{"compound": "PtAuIn2", "space_group": "P-3m1", "method": "rSCAN", "average volume per atom [Å³/atom]": 21}
{"compound": "Ga2SeS", "space_group": "R3m", "system": "(0001) biaxial strain, ε∥ = +2%, ε⊥ = 0", "method": "r²SCAN-L", "calculated bandgap energy [eV]": 1.2}
{"compound": "TiCu2", "space_group": "Cmcm", "method": "PET-OMat-S (machine-learned potential)", "average volume per atom [Å³/atom]": 13}
{"compound": "Ca2SnSe3", "space_group": "P-3m1", "method": "MVS", "calculated bandgap energy [eV]": 1.9}
{"compound": "YAlO3", "space_group": "P3m1", "experimental value": "YAlO3 (P63/mmc): volume 12.34 Å³/atom (diffraction)", "method": "r2SCAN meta-GGA", "average volume per atom [Å³/atom]": 12}
{"compound": "RbAgMgCl4", "space_group": "I4mm", "system": "in the unit cell of RbKMgCl4", "method": "DD-r²SCANH", "calculated Eg (direct) [eV]": 6.421}
{"compound": "Ba2La2Cu2S4TeSe", "space_group": "Amm2", "method": "r2SCAN meta-GGA", "remark": "doubtful: the cell and its end members may not have kept one structure", "energy relative to the composition-weighted average of BaLaCuS2Se and BaLaCuS2Te in their Cmcm forms [meV per atom]": 5.507}
{"compound": "Hf3B4", "space_group": "Immm", "method": "DFT-LDA", "density of electronic states g(E) within roughly 0.2 eV on either side of the Fermi level [states/eV per atom]": 0.404}
{"compound": "Cu2HgSiSTe2Se", "space_group": "Cm", "system": "+3.6% [001]/[010] shear strain", "method": "HSE06 hybrid DFT", "calculated bandgap energy [eV]": 1.1}
{"compound": "Lu2HfZrN2O4", "space_group": "C2", "method": "DFT (PBEsol)", "hole eff. mass (directional harmonic avg.) [m_0]": 1.023, "Voigt–Reuss–Hill shear modulus [GPa]": 85.39, "E_VRH [GPa]": 219.3, "isotropic Poisson ratio (VRH)": 0.284, "vL (polycrystal) [km/s]": 5.518}
{"compound": "Sn4O2F2IBr", "space_group": "Cmm2", "method": "HSE06 hybrid DFT", "calculated bandgap energy [eV]": 2.3}
{"compound": "Ga5N3As2", "space_group": "R3m", "method": "r2SCAN meta-GGA", "remark": "without LO-TO splitting", "highest Γ-point phonon frequency [cm⁻¹]": 645}
{"compound": "FeCu5Pt2", "space_group": "I4/mmm", "method": "r²SCAN+rVV10", "remark": "not the ground state; doubtful: it includes the strain energy of another functional's geometry", "ΔHf [eV per atom]": -0.1}
{"compound": "SrCuYSe3", "space_group": "P21/m", "method": "r2SCAN meta-GGA", "remark": "without LO-TO splitting", "highest Γ-point phonon frequency [cm⁻¹]": 211}
{"compound": "NiAsS", "space_group": "Pmn2_1", "experimental value": "NiAsS (P213): volume 15.34 Å³/atom (diffraction)", "method": "r2SCAN meta-GGA", "average volume per atom [Å³/atom]": 16}
{"compound": "Ti6Ga2O", "space_group": "Fm-3m", "method": "DFT-LDA", "vL (polycrystal) [km/s]": 6.381, "transverse elastic wave velocity in the polycrystal [km/s]": 3.163, "ΘD (elastic) [K]": 438.6}
{"compound": "HfRu2Si2", "space_group": "I4/mmm", "method": "HSE06 hybrid DFT", "average volume per atom [Å³/atom]": 15}
{"compound": "Te", "space_group": "R-3", "system": "1.5 GPa", "method": "HSE06 hybrid DFT", "lowest zone-center optical phonon frequency (negative if imaginary) [cm⁻¹]": 66.41}
{"compound": "TiZrMoIr", "space_group": "F-43m", "method": "HSE06 hybrid DFT", "density of electronic states g(E) within roughly 0.2 eV on either side of the Fermi level [states/eV per atom]": 0.605, "average vF [10⁵ m/s]": 4.843}
{"compound": "Li2CdSnSe2Te2", "space_group": "C2", "system": "in the unit cell of Li2CdGeSe2Te2", "method": "HSE06 hybrid DFT", "calculated bandgap energy [eV]": 2.0}
{"compound": "CrMoPt8", "space_group": "P4/m", "method": "DFT (PBEsol)", "net spin moment [Bohr magnetons per atom]": 0.1}
{"compound": "CaCd2La", "space_group": "Fm-3m", "method": "DFT (PBEsol)", "average volume per atom [Å³/atom]": 28}
{"compound": "TiNbMn4", "space_group": "F-43m", "method": "SCAN", "remark": "doubtful", "density of electronic states g(E) within roughly 0.2 eV on either side of the Fermi level [states/eV per atom]": 0.630, "spin polarization around the Fermi energy [%]": 37.77, "maximum spin magnetic moment on a single atom [Bohr magnetons]": 1.859}
{"compound": "Li3PSe4", "space_group": "I-42m", "method": "r2SCAN meta-GGA", "remark": "without LO-TO splitting", "highest Γ-point phonon frequency [cm⁻¹]": 433}
{"compound": "GeSi10C", "space_group": "P3m1", "method": "PET-OMat-S (machine-learned potential)", "ΔHf [eV per atom]": 0.2}
{"compound": "PoTeSe4", "space_group": "C2", "method": "LDA+SOC", "remark": "doubtful: it includes the strain energy of another functional's geometry", "energy relative to the composition-weighted average of TeSe2 and PoSe2 in their C2 forms [meV per atom]": 3.694}
{"compound": "Zn5Ag3Al4", "space_group": "Cm", "method": "SevenNet-l3i5 (machine-learned potential)", "ΘD (elastic) [K]": 197.5}
{"compound": "SrCuGe", "space_group": "P6_3/mmc", "system": "(11-20) biaxial strain, ε = +0.8%", "method": "DFT (PBEsol)", "average volume per atom [Å³/atom]": 23}
{"compound": "TiMnTe4", "space_group": "P-3m1", "system": "1.5 GPa", "method": "r²SCAN+rVV10", "lowest zone-center optical phonon frequency (negative if imaginary) [cm⁻¹]": 27.46}
{"compound": "ZnNbF6", "space_group": "P312", "method": "DFT-LDA", "density of electronic states g(E) within roughly 0.2 eV on either side of the Fermi level [states/eV per atom]": 1.481, "Voigt–Reuss–Hill shear modulus [GPa]": 25.92, "E_VRH [GPa]": 68.52, "single-crystal elastic constant C11 [GPa]": 78.70, "single-crystal elastic constant C12 [GPa]": 45.80, "single-crystal elastic constant C13 [GPa]": 56.53}
{"compound": "AgSn", "space_group": "P4/nmm", "method": "HSE06 hybrid DFT", "remark": "doubtful: it includes the strain energy of another functional's geometry", "ΔHf [eV per atom]": 0.1}
{"compound": "KRbAsOF5", "space_group": "Imm2", "method": "AM05", "average electron effective mass [m_0]": 0.92}